First-principles data

tetragonal Cs₃TiF₇ in P4/mbm / GGA-PBE / ΔH_f -3.17 eV/atom
orthorhombic HfZrTiN₃ in Imm2 / GGA-PBEsol / ΔH_f -1.93 eV/atom
HfZrSn2S8 in P3m1 / PBE+D3(BJ) / ΔH_f -1.10 eV/atom
orthorhombic molybdic oxide in Cmcm / DFT-LDA (remark: doubtful: it includes the strain energy of another functional's geometry) / ΔH_f -2.17 eV/atom; vs experimental value: MoO3 (orthorhombic MoO3 type, Pnma): formation enthalpy = -180.3 kcal/mol (298 K)
orthorhombic Pt₄Pd₂Ge₃ in Amm2 / optB88-vdW (remark: doubtful: it includes the strain energy of another functional's geometry) / ΔH_f -0.36 eV/atom
monoclinic CSi₂ in Cm / r²SCAN (remark: doubtful: it includes the strain energy of another functional's geometry) / ΔH_f 0.21 eV/atom
Bi2S3, sheet / PBEsol+D3 / ΔH_f -0.42 eV/atom
cubic trisodium bismuthide in Fm-3m / PET-OMat-S (machine-learned potential) / ΔH_f -0.35 eV/atom; vs experimental value: Na3Bi (P63/mmc): formation enthalpy = -180 kJ/mol, or -0.46 eV/atom (powder, experimental enthalpy quoted from thermochemical tables)
Mg2SiO4 in Pbam / GGA-PBEsol / ΔH_f -2.81 eV/atom; vs experimental value: Mg2SiO4 (forsterite, Pnma): formation enthalpy = -2172 kJ/mol (298 K, high-temperature solution calorimetry)
NiAs-type VS in P63/mmc / GGA-PBEsol / ΔH_f -1.06 eV/atom; vs experimental value: formation enthalpy = -188 kJ/mol (B8, 298 K)
GaAlPSb in I212121 / WC (remark: doubtful: it includes the strain energy of another functional's geometry) / ΔH_f -0.25 eV/atom
orthorhombic CaPbZr₂O₆ in Pmm2 / r2SCAN+rVV10 / ΔH_f -3.14 eV/atom
tetragonal Ba₃HfNb₂O₉ in P4/mmm / r²SCAN / ΔH_f -3.36 eV/atom
Ba2NbSnO6 in P4/mmm / MACE-MPA-0 (machine-learned potential) / ΔH_f -2.62 eV/atom
ScNbO4 in Pmn21 / MACE-MPA-0 (machine-learned potential) / ΔH_f -3.05 eV/atom
monoclinic TaNb₄C₅ in C2/m / r²SCAN / ΔH_f -0.71 eV/atom
CoNiCu2 in P4mm / GGA-PBEsol / ΔH_f 0.05 eV/atom
monoclinic Sn₄GePb₇ in Cm / WC / ΔH_f 0.23 eV/atom
tetragonal Pb₃HfTiO₇ in I4mm / MACE-MPA-0 (machine-learned potential) / ΔH_f -2.31 eV/atom
orthorhombic SnWO₅ in Pmn2₁ / GGA-PBE / ΔH_f -1.78 eV/atom
MoCo in P4/mmm / DFT-LDA (remark: doubtful: it includes the strain energy of another functional's geometry) / ΔH_f 0.16 eV/atom
RuNiSi in F-43m / r²SCAN / ΔH_f 0.04 eV/atom
trigonal Nb₂VMn₈Al in P3m1 / GGA-PBE / ΔH_f -0.15 eV/atom
Ba3Mn2O6 in R-3c / PBE+U / ΔH_f -2.61 eV/atom